At the GGA-PBEsol level, YNbO4 (No. 14) (biaxially strained by +2.4% in the (001) plane) shows a total energy per atom referenced to zero strain of 12.02 meV atom⁻¹ and an average in-plane normal stress (+ tensile, − compressive) of 6.276 GPa.

According to revTPSS, LaYAl2O6 (No. 44) has a ΔEf of -3.39 eV atom⁻¹.

According to GGA-PBE, Ti2N (No. 166) has a ΔEf of -1.26 eV atom⁻¹. Experiment gives Ti2N (P42/mnm) a formation enthalpy of -397.4 kJ/mol (handbook value quoted as experimental).

According to PET-MAD-S 1.6 (machine-learned potential), Cd3SeTe2 (No. 44) has a volume of 33.0 Å3/atom.

According to GGA-PBE, a sheet of Ga2SeS (remark: doubtful) has an electron affinity χ of 4.18 eV.

At the PBE0@PBE level, In2TeSe (No. 160) shows a calculated smallest valence-to-conduction band gap at the same k-point of 1.042 eV.

According to rigid-ion Morse (force field), t-ZrO2 (biaxially strained by +2% in the (001) plane) (remark: doubtful) has a total energy per atom referenced to zero strain of 19.68 meV atom⁻¹ and an average in-plane normal stress (+ tensile, − compressive) of 13.81 GPa.

According to SevenNet-l3i5 (machine-learned potential), RbKRhF6 (F-43m) (+0.75% uniaxial strain along [001]) has a volume of 18.2 Å3/atom.

According to GGA-PBE, HfMoN2 (No. 164) (biaxially strained by -1.5% in the (0001) plane) has a volume of 10.8 Å3/atom.

At the PBE0@PBE level, HgZn3S4 (No. 6) (at a pressure of 6 GPa) shows a calculated smallest valence-to-conduction band gap at the same k-point of 3.200 eV.

At the GGA-PBEsol level, W2MoGeSi5 (No. 8) shows a ΔEf of -0.42 eV atom⁻¹.

At the GGA-PBE level, TiWO5 (Cc) shows a volume of 11.8 Å3/atom.

According to r²SCAN, Sn3ZrPtS7 (No. 107) (keeping the Pb3ZrPtS7 lattice) (remark: doubtful) has an electronic density of states near the Fermi level (within about 0.4 eV) of 0.234 states/eV per atom.

At the LDA level, CsAu (Pm-3m) (-0.75% uniaxial strain along [111]) shows an average electron effective mass of 0.18 m0.

At the PBE0@PBE level, CdCO3 (R-3c) (on the lattice of MgCO3) shows a calculated energy band gap of 6.36 eV.

According to PBE0@PBE, KLiBi2O6 (No. 155) (at a pressure of 3 GPa) has a calculated energy band gap of 1.62 eV.

At the PET-OMat-S (machine-learned potential) level, HgZnSe2 (No. 160) (biaxially strained by -1% in the (0001) plane) shows a frequency of the lowest Γ-point optical mode (negative values denote imaginary frequencies) of 32.52 cm^-1.

At the GGA-PBE level, CuZnO2 (No. 115) shows a ΔEf of -0.88 eV atom⁻¹.

According to GGA-PBE, Ta5N6 (No. 193) (+0.8% [11-20] uniaxial strain) has a volume of 11.2 Å3/atom. In experiments on unstrained Ta5N6 (P63/mcm), the volume is 10.92 Å³/atom (diffraction).

At the PET-OMat-S (machine-learned potential) level, NbSiC2 (No. 186) shows a bulk modulus K of 186 GPa.

At the MACE-MPA-0 (machine-learned potential) level, BaSrZrTiO6 (No. 216) (biaxially strained by -1% in the (001) plane) shows a volume of 13.7 Å3/atom.

At the GGA-PBE level, PbGeSi2O8 (Pm) shows an average electron effective mass of 0.31 m0.

According to GGA-PBEsol, rock-salt SnSb has an electronic density of states near the Fermi level (within about 0.2 eV) of 0.440 states/eV per atom, an avg. Fermi velocity vF of 13.62 10⁵ m/s, an isotropically averaged Drude plasma energy of 8.948 eV and a direction-averaged ρλ of 8.915 10⁻¹⁶ Ω m².

At the GGA-PBE level, a sheet of LiF2 (on the lattice of AgF2) (remark: doubtful) shows an electronic density of states near the Fermi level (within about 0.4 eV) of 0.207 states/eV per atom.